Simulation summary

1. BScN2 (P-4m2): DFT (PBEsol) average volume per atom 9.5 Å3/atom
2. PdNi7 (C2/m): DFT-LDA calculated E_g 0.00 eV
3. w-InN: DFT (PBEsol) (remark: doubtful) shear modulus (VRH average) 52.95 GPa, E_Hill 140.6 GPa, c11 213.5 GPa, c12 109.2 GPa, c13 89.36 GPa, c33 223.5 GPa; vs experiment: C12 = 104 GPa (wurtzite, 300 K); InN (P63mc): C11 = 225 GPa (film, grazing-incidence inelastic x-ray scattering), C13 = 108 GPa (film, grazing-incidence inelastic x-ray scattering), C33 = 265 GPa (film, grazing-incidence inelastic x-ray scattering)
4. Sr2LaRuO6 (R-3): MACE-MPA-0 (machine-learned potential) (remark: not the ground state) bulk modulus B 115 GPa
5. ordered Ge1.5Si1.5N4 (Pm): PET-OMat-S (machine-learned potential) formation energy per atom -0.62 eV atom⁻¹
6. Ca2OI2 (Cmmm): revPBE CBM effective mass 0.70 m₀
7. Y3Si6N11 (P4bm), -2.25% biaxial strain in the (110) plane, other dimensions held: HSE06@PBE calculated lowest direct band-gap energy E_dir 4.624 eV
8. 3R-WS2 (R3m): DFT (PBE) calculated lowest direct band-gap energy E_dir 1.945 eV; vs experiment: smallest direct gap = 2.06 eV (3R, 77 K, A exciton transition energy, exciton binding not added)
9. NdFe6Si6 (P6/mmm): DFT (PBE) average volume per atom 13.0 Å3/atom
10. MgCdAlGa3Se8 (R3m): PBE+D3(BJ) calculated E_g 0.66 eV
11. VWGe2Si2 (P4/mmm): DFT (PBEsol) average volume per atom 13.7 Å3/atom
12. Ag2PbGeTe4 (Ama2), -2.4% biaxial strain in the (001) plane, other dimensions held: HSE06@PBE calculated lowest direct band-gap energy E_dir 0.921 eV
13. HfTaMoSi6 (P2), +2.4% biaxial strain in the (100) plane: DFT (PBEsol) (remark: doubtful) elastic strain energy 22.43 meV per atom
14. C54-TiSi2: PET-MAD-S 1.6 (machine-learned potential) average volume per atom 13.9 Å3/atom; vs experiment: volume = 14.14 Å³/atom (diffraction)
15. NaLiTa2O6 (R3): DFT (PBE) ρ_calc 6.500 g cm⁻³, mean nearest-neighbour distance 1.998 Å, lattice parameter along the a axis 5.329 Å, lattice parameter c 15.20 Å, first-shell ⟨d⟩ at the Ta site 1.983 Å
16. Na6S5O (P31m), +3.6% biaxial strain in the (0001) plane, other dimensions held: mBJ CBM effective mass 0.42 m₀
17. CaYFe4O7 (C2): PBE+U formation energy per atom -2.21 eV atom⁻¹
18. PdNiZnAg (Cm): DFT (PBE) ρ_calc 9.658 g cm⁻³, mean nearest-neighbour distance 2.663 Å, lattice parameter along the a axis 8.831 Å, lattice parameter b 2.825 Å, lattice parameter c 4.755 Å, lattice angle β of the conventional cell 101.2 deg
19. Cd6S3SeTe2 (P3m1), +0.75% uniaxial strain along [11-20]: DFT (PBEsol) lattice parameter along the a axis 4.302 Å, lattice parameter c 21.11 Å, ρ_calc 5.389 g cm⁻³, mean nearest-neighbour distance 2.608 Å, shortest Se–neighbor distance in the first coordination shell 2.623 Å, maximum distance from Se to its first-shell neighbors 2.641 Å
20. Heusler LiPd2Ge: DFT (PBE) ρ_calc 8.632 g cm⁻³, mean nearest-neighbour distance 2.634 Å, lattice parameter along the a axis 6.082 Å, mean distance between the germanium site and the 8 closest atoms 2.634 Å; vs experiment: a = 6.01 Å (Heusler (L2_1A type), X-ray diffraction)
21. Mo4SSe7 (Pm), +0.75% biaxial strain in the (001) plane: rev-vdW-DF2 maximum distance from Se to its first-shell neighbors 2.554 Å, strain component in the direction normal to (001) -0.387 %
22. hexagonal close-packed Sr: PET-OMAD-S (machine-learned potential) average volume per atom 52.1 Å3/atom; vs experiment: Sr (Fm-3m): volume = 56.32 Å³/atom (diffraction)
23. HfTi3Si2Ge2 (Pm), -2.25% biaxial strain in the (001) plane: r2SCAN meta-GGA maximum distance from Ge to its first-shell neighbors 2.991 Å, strain component in the direction normal to (001) 2.139 %
24. LaTaO4 (P-4m2), on the lattice of YTaO4: DFT-LDA CBM effective mass 0.62 m₀
25. MgO, sheet: RPBE valence band maximum below the vacuum level 4.76 eV
26. ordered Ti0.5Zr0.5C (R-3m): DFT (PBEsol) ρ_calc 5.980 g cm⁻³, mean nearest-neighbour distance 2.234 Å, lattice parameter along the a axis 3.182 Å, lattice parameter c 30.99 Å, mean distance between the titanium site and the 6 closest atoms 2.198 Å
27. CaSc2Ge2 (P4mm): DFT (PBEsol) average volume per atom 29.4 Å3/atom
28. InGaN2 (P3m1): AM05 average volume per atom 13.5 Å3/atom
29. GeTi3O8 (Pmmm): DFT (PBEsol) ρ_calc 4.694 g cm⁻³, mean nearest-neighbour distance 1.928 Å, lattice parameter along the a axis 2.919 Å, lattice parameter b 6.452 Å, lattice parameter c 6.467 Å, mean distance between the titanium site and the 6 closest atoms 1.949 Å
30. V2GeSn (P3m1): DFT (PBEsol) (remark: doubtful) DOS within ~0.2 eV of E_F 0.772 states/eV per atom
31. ZrTaNb2N4 (P3m1): DFT (PBEsol) formation energy per atom -1.41 eV atom⁻¹
32. RuPt (P-6m2), +1.5% biaxial strain in the (11-20) plane: r²SCAN+SOC calculated E_g 0.00 eV